Calculated properties

Task: estimate the PBEsol result for BaCaIr₂O₈ (space group C2, no. 5).
Answer: V/N 15.3 Å3/atom

Q: What does PBEsol give for MoRh2Co (space group Pmm2)?
A: The V/N is 13.0 Å3/atom.

Task: estimate the r2SCAN result for hexagonal CsVCl3 (space group P63/mmc) (remark: not the ground state).
Answer: V/N 28.3 Å3/atom
Experimentally, it has a volume of 27.28 Å³/atom (diffraction).

Q: What does r2SCAN give for CsRu₂As₂ (space group I4/mmm, no. 139)?
A: The V/N is 24.4 Å3/atom.